r2SCAN meta-GGA predicts that YGe2N3 (Cmce) has a volume of 15.1 Å³ per atom.
r2SCAN meta-GGA predicts that Ga6Se (P-1) has a volume of 21.8 Å³ per atom.
r²SCAN+rVV10 gives CuSn2Bi3 (P3) a volume of 31.1 Å³ per atom.
r2SCAN meta-GGA gives TiNbSn2 (P6/mmm) a volume of 23.1 Å³ per atom.
r²SCAN+rVV10 predicts that ZrWS5 (Cmcm) has a volume of 20.8 Å³ per atom.
r2SCAN meta-GGA predicts that lanthanum fluoride (LaF3) (Pm-3n) has a volume of 12.4 Å³ per atom. Experimentally, LaF3 (P-3c1) has a volume of 13.74 Å³/atom (diffraction).
r2SCAN meta-GGA gives Ba2La2NiAs4 (P-6m2) a volume of 29.8 Å³ per atom.
r2SCAN meta-GGA gives Nb2Fe3Al (P63/mmc) a volume of 13.9 Å³ per atom.
r2SCAN meta-GGA predicts that Ca2Cu2Te3 (P-3m1) has a volume of 26.8 Å³ per atom.
r2SCAN meta-GGA gives NiPd2 (Immm) a volume of 13.8 Å³ per atom.
r2SCAN meta-GGA predicts that SrCa2In2N4 (Cm) has a volume of 17.2 Å³ per atom.
r²SCAN+rVV10 gives Ba3ScInN4 (C2/c) a volume of 23.5 Å³ per atom.
r2SCAN meta-GGA predicts that Sr2AlS3 (P2) has a volume of 26.5 Å³ per atom.
r²SCAN+rVV10 gives BiSc2Se5 (P-1) a volume of 26.0 Å³ per atom.
r²SCAN+rVV10 gives Ni3GeS5 (Pmn21) a volume of 16.6 Å³ per atom.
r²SCAN+U gives HoCdMnScO6 (R3) a volume of 11.5 Å³ per atom.
r2SCAN meta-GGA predicts that NbZnAlSi (P4/nmm) has a volume of 15.0 Å³ per atom.
r²SCAN+rVV10 gives VBSeS3 (P-1) a volume of 18.4 Å³ per atom.
r2SCAN meta-GGA gives TiHS (P-6m2) a volume of 10.7 Å³ per atom.
r2SCAN meta-GGA gives MgWAg2 (Pmma) (no spin) a volume of 17.1 Å³ per atom.
r²SCAN+rVV10 predicts that IrSb (P63/mmc) (no spin) has a volume of 19.4 Å³ per atom.
r2SCAN meta-GGA gives Zr3Ti2Mn3 (C2) a volume of 18.4 Å³ per atom.
r2SCAN meta-GGA predicts that paramelaconite (Cu4O3) has a volume of 11.8 Å³ per atom. In the lab, it shows a volume of 12.09 Å³/atom (diffraction).
r²SCAN+U+rVV10 predicts that MnSnVO6 (Pbcn) has a volume of 10.6 Å³ per atom.
HSE06 hybrid DFT predicts that GaAl(OH)2F4 (Imma) has a volume of 12.6 Å³ per atom.
r²SCAN+U predicts that Mo4O11 (Pc) has a volume of 15.1 Å³ per atom. In experiments on Mo4O11 (Pna21), the volume is 15.03 Å³/atom (diffraction).
r²SCAN+rVV10 gives ZnSnSiO5 (Pnma) a volume of 12.3 Å³ per atom.
r²SCAN+rVV10 gives PmP2O6Br (P43212) a volume of 17.6 Å³ per atom.
HSE06 hybrid DFT predicts that Fe3MoO6 (Ia-3) has a volume of 10.7 Å³ per atom.
r2SCAN meta-GGA predicts that Nb2S (P4/nmm) has a volume of 17.6 Å³ per atom.
r2SCAN meta-GGA predicts that VCr3Ru4Pt3Be3 (P4mm) has a volume of 12.6 Å³ per atom.
r²SCAN+rVV10 gives TaNb2Se5 (P21/m) a volume of 21.3 Å³ per atom.